{"formula": "Sr2AgAu5Ga8", "sg": "I4mm", "xc": "MACE-MPA-0 (machine-learned potential)", "volume [Å³/atom]": 21.5}
{"formula": "α-cristobalite germanium(IV) oxide", "sg": "P41212", "experiment": "GeO2 (P42/mnm): volume 9.26 Å³/atom (diffraction)", "xc": "DFT-PBEsol", "volume [Å³/atom]": 14.9}
{"formula": "Sc3PtNi2", "sg": "P4/mmm", "xc": "DFT (r2SCAN)", "volume [Å³/atom]": 16.3}
{"formula": "gallium(III) antimonide", "sg": "Cmc21", "xc": "DFT (r2SCAN)", "volume [Å³/atom]": 28.8}
{"formula": "Ga6AlInSe4S4", "sg": "Cm", "xc": "rev-vdW-DF2", "volume [Å³/atom]": 24.0}
{"formula": "ScInGaCrO6", "sg": "R3", "xc": "DFT (r2SCAN)", "volume [Å³/atom]": 10.9}
{"formula": "TiAuZnAl", "sg": "P2/m", "xc": "BEEF-vdW", "volume [Å³/atom]": 16.2}
{"formula": "Hf2Zr4S3", "sg": "P-1", "xc": "DFT (r2SCAN)", "volume [Å³/atom]": 20.0}
{"formula": "CaCu2Si", "sg": "P63/mmc", "xc": "PET-OMAD-S (machine-learned potential)", "volume [Å³/atom]": 17.4}
{"formula": "KNa3Nb4O12", "sg": "Im-3m", "xc": "DFT-PBEsol", "volume [Å³/atom]": 12.4}
{"formula": "NbNiSi", "sg": "Pnma", "xc": "DFT-PBEsol", "volume [Å³/atom]": 13.2}
{"formula": "Ti3Ag4", "sg": "I4/mmm", "xc": "DFT (r2SCAN)", "volume [Å³/atom]": 16.9}
{"formula": "Zr4Pt4SiGe3", "sg": "Pm", "xc": "DFT-PBEsol", "volume [Å³/atom]": 16.6}
{"formula": "MgScNi", "sg": "P4/mmm", "xc": "SevenNet-0 (machine-learned potential)", "remark": "doubtful: it relaxed to a cell whose proportions differ from the given one's by over 8%", "volume [Å³/atom]": 17.9}
{"formula": "Y3Pd2Mg", "sg": "P4/mmm", "xc": "hybrid DFT (HSE06)", "volume [Å³/atom]": 23.7}
{"formula": "YZrTiNi9", "sg": "R3m", "xc": "DFT (r2SCAN)", "volume [Å³/atom]": 13.0}